dhcp K (10$\bar{1}$0) surface, 8.2 Å thick film by r2SCAN meta-GGA (remark: doubtful: it includes the strain energy of another functional's geometry) → surface energy per unit area 0.13 J m-2; vs measured: K (Im-3m): mean surface energy = 0.12 J/m²
Hf$_3$Zr$_3$N$_4$ in No. 8 by DFT (PBEsol) → lattice parameter a 15.77 Å, lattice parameter b 3.215 Å, unit cell dimension c 5.495 Å, mass per unit volume 10.33 g/cm³, avg. NN distance r$_{NN}$ 2.209 Å, lattice angle β of the conventional cell 93.80 deg
L11 PtCu by DFT (PBE) → electronic density of states near the Fermi level (within about 0.4 eV) 0.534 states/eV per atom
KCl in Pm-3m by DFT-LDA → static dielectric constant ε$_0$ 6.9; vs measured: KCl (NaCl structure, Fm-3m): static permittivity = 4.68
NbMo$_3$Se$_8$ in No. 25, chlorine on the selenium site (Cl$_{Se}$) (site 3 of 4), 1 out of 16 by PET-OMAD-S (machine-learned potential) (remark: doubtful: it includes the strain energy of another functional's geometry) → substitution energy E$_{sub}$ 0.35 eV
NiFe in No. 99 by DFT (PBEsol) → electronic density of states near the Fermi level (within about 0.4 eV) 0.914 states/eV per atom, DOS spin polarization near E$_F$ -37.44 %, largest single-site spin moment (m$_{max}$) 2.662 μB; vs measured: NiFe (alloy, Fm-3m): ordered moment = 2.6 μB (for Fe, neutron diffuse scattering)
SnSe2O6 in P21/c by SevenNet-0 (machine-learned potential) → enthalpy of formation -1.09 eV atom⁻¹
SnSi$_3$S$_8$ in No. 5 by DFT (PBEsol) (remark: doubtful) → hole effective mass (harmonic mean over directions) 1.584 m_e
SnSTe, sheet by PBE+D3(BJ) (remark: doubtful) → vacuum work function 5.55 eV
BaGa$_3$Au$_2$ in No. 164 by DFT (PBE) (remark: doubtful: it includes the strain energy of another functional's geometry) → alloy formation enthalpy from the P6/mmm parent compounds BaGa$_5$ and BaAu$_5$ -123.6 meV per atom
PtS2 in P-3m1, sheet, 4 layers by DFT (PBE) → computed E$_g$^dir 1.014 eV
K3AuO in Pm-3m by MACE-MPA-0 (machine-learned potential) → enthalpy of formation -0.81 eV atom⁻¹